{"formula": "Sr2AuN", "sg": "R-3m, #166", "xc": "r2SCAN", "volume [Å³ per atom]": 24, "expt.": "Sr2AuN (Cmcm): volume 23.61 Å³/atom (diffraction)"}
{"formula": "ZrOsGa", "sg": "P-62m", "xc": "PBEsol", "volume [Å³ per atom]": 16}
{"formula": "Au2AgGa", "sg": "R-3m, #166", "xc": "BEEF-vdW", "volume [Å³ per atom]": 18}
{"formula": "RuPd5", "sg": "P-62m, #189", "case": "-1.5% uniaxial strain along [11-20]", "xc": "MACE-MPA-0 (machine-learned potential)", "volume [Å³ per atom]": 15}
{"formula": "orthorhombic lanthanum scandium oxide", "case": "+1.6% biaxial strain in the (001) plane", "xc": "SevenNet-0 (machine-learned potential)", "volume [Å³ per atom]": 14, "expt.": "unstrained LaScO3 (Pnma): volume 13.31 Å³/atom (diffraction)"}
{"formula": "NaBaBi", "sg": "F-43m, #216", "xc": "PBEsol+D3(BJ)", "volume [Å³ per atom]": 40, "expt.": "NaBaBi (P-62m): volume 36.16 Å³/atom (diffraction)"}
{"formula": "Cu3O", "sg": "P6322", "xc": "MACE-MPA-0 (machine-learned potential)", "volume [Å³ per atom]": 11}
{"formula": "Mg4GaSn", "sg": "P4/mmm", "xc": "rMS-RPBEl", "volume [Å³ per atom]": 25}
{"formula": "Cu2CdTiS2Se2", "sg": "Fmm2", "xc": "r2SCAN", "volume [Å³ per atom]": 22}
{"formula": "La2PtSe", "sg": "P4/mmm, #123", "xc": "PBEsol", "volume [Å³ per atom]": 27}
{"formula": "SrAuZn2Ge", "sg": "I4mm, #107", "xc": "PBEsol", "volume [Å³ per atom]": 20}
{"formula": "ZrAgGa2", "sg": "P4/mmm, #123", "case": "at 1.5 GPa", "xc": "r2SCAN", "volume [Å³ per atom]": 17}
{"formula": "barium zirconium oxide", "sg": "R-3c, #167", "xc": "PET-OMAD-S (machine-learned potential)", "volume [Å³ per atom]": 15, "expt.": "BaZrO3 (Pm-3m): volume 14.73 Å³/atom (diffraction)"}
{"formula": "CaF2-type nickel disilicide", "case": "+2% uniaxial strain along [110]", "xc": "PBEsol", "volume [Å³ per atom]": 13, "expt.": "unstrained NiSi2 (Fm-3m): volume 13.17 Å³/atom (diffraction)"}
{"formula": "Zr3Pt3GeSi2", "sg": "Imm2, #44", "xc": "PET-OMat-S (machine-learned potential)", "volume [Å³ per atom]": 19}
{"formula": "Al3PAs2", "sg": "P3m1, #156", "xc": "GFN1-xTB (tight binding)", "volume [Å³ per atom]": 22}